DFT results

HSE06 hybrid DFT run on GaBF4 (I-42m, #121) finished: computed least direct gap = 6.23 eV
HSE06 hybrid DFT run on Ge(TeO3)2 (P21/c, #14) finished: computed least direct gap = 5.38 eV
HSE06 hybrid DFT run on β′-Mg9Si5 finished: computed least direct gap = 0.46 eV
HSE06 hybrid DFT run on ScAsO3 (R3c, #161) finished: computed least direct gap = 2.24 eV, computed band gap with spin-orbit coupling = 2.18 eV
HSE06 hybrid DFT run on SiTeS (P21/c, #14) finished: computed least direct gap = 3.01 eV, computed band gap with spin-orbit coupling = 2.89 eV, density = 3.05 g/cm³, energy above competing phases = 28 meV/atom
HSE06 hybrid DFT run on CaGe4O9 (C2) finished: computed least direct gap = 5.17 eV
HSE06 hybrid DFT run on SrGd2BeO5 (Pna21, #33) finished: computed least direct gap = 5.56 eV
HSE06 hybrid DFT run on lutetium orthovanadate (Cmcm, #63) finished: computed least direct gap = 4.99 eV, density = 5.54 g/cm³, energy above competing phases = 59 meV/atom; vs experiment: LuVO4 (I41/amd): band gap = 3.87 eV (luminescence excitation spectra); LuVO4 (zircon-type, I41/amd): density = 6.266 g/cm³ (single crystal, 296 K, X-ray density, single-crystal X-ray diffraction)
HSE06 hybrid DFT run on AgCuCdSiTe4 (I-4, #82) finished: computed least direct gap = 1.43 eV, computed band gap with spin-orbit coupling = 1.22 eV
HSE06 hybrid DFT run on La3BiO7 (Cmcm, #63) finished: computed least direct gap = 3.02 eV
HSE06 hybrid DFT run on Y2IrO6 (P21/c) finished: computed least direct gap = 1.80 eV, computed band gap with spin-orbit coupling = 1.71 eV
HSE06 hybrid DFT run on Sr4CaO5 (I4/m, #87) finished: computed least direct gap = 4.98 eV, computed band gap with spin-orbit coupling = 4.86 eV